Simulation summary

* Mo2TcAl2Si4 [C222]: r²SCAN mean atomic volume 13.6 Å^3/atom
* Sb2OSeS [C2/m]: r2SCAN+D4 mean atomic volume 23.1 Å^3/atom
* hexagonal CaSi₂ (calcium disilicide) [P6₃/mmc]: r2SCAN+rVV10 mean atomic volume 20.7 Å^3/atom [measured: CaSi2 (P-3m1): volume = 22.25 Å³/atom (diffraction)]
* cubic Be₂NiZn [Fm3̄m]: r²SCAN mean atomic volume 9.7 Å^3/atom
* trigonal Hf₂Ni₂S₃Se [P3m1]: r2SCAN+rVV10 mean atomic volume 17.1 Å^3/atom
* monoclinic NaO₆ScTi₂ [P2₁/m]: r²SCAN mean atomic volume 10.4 Å^3/atom
* orthorhombic Ca₂IrLiN₂ [Pmmm]: r²SCAN mean atomic volume 16.4 Å^3/atom
* orthorhombic BGeSc [Cmcm]: r²SCAN mean atomic volume 14.3 Å^3/atom
* monoclinic AlNO₄ [P2₁/m]: r2SCAN+rVV10 mean atomic volume 11.5 Å^3/atom
* LiTbMo2O8 [C2]: r²SCAN mean atomic volume 12.3 Å^3/atom
* orthorhombic BeGeN₂ [Pmc2₁]: r²SCAN mean atomic volume 9.2 Å^3/atom
* cubic CuLiPtSi [F4̄3m]: r²SCAN mean atomic volume 12.8 Å^3/atom
* triclinic AsHgS₄Sb [P1]: r2SCAN+rVV10 mean atomic volume 24.4 Å^3/atom
* tetragonal BrErO [P4/nmm]: r2SCAN+rVV10 mean atomic volume 19.6 Å^3/atom
* monoclinic InBr₃ (indium(III) bromide) [C2/m]: r2SCAN+rVV10 mean atomic volume 30.9 Å^3/atom [measured: volume = 30.33 Å³/atom (diffraction)]
* monoclinic AlHSe₂ [Pm]: r2SCAN+D4 mean atomic volume 22.2 Å^3/atom